Computed values

RbCuZrS3 (Cmcm) / HSEsol / theoretical band gap E$_g$ 1.4 eV [measured: band gap = 1.44 eV (diffuse reflectance)]
NaAsSe$_2$ (Pbca) / B3LYP / theoretical band gap E$_g$ 2.3 eV [measured: NaAsSe2 (Pc): band gap = 1.75 eV (powder, optical absorption edge)]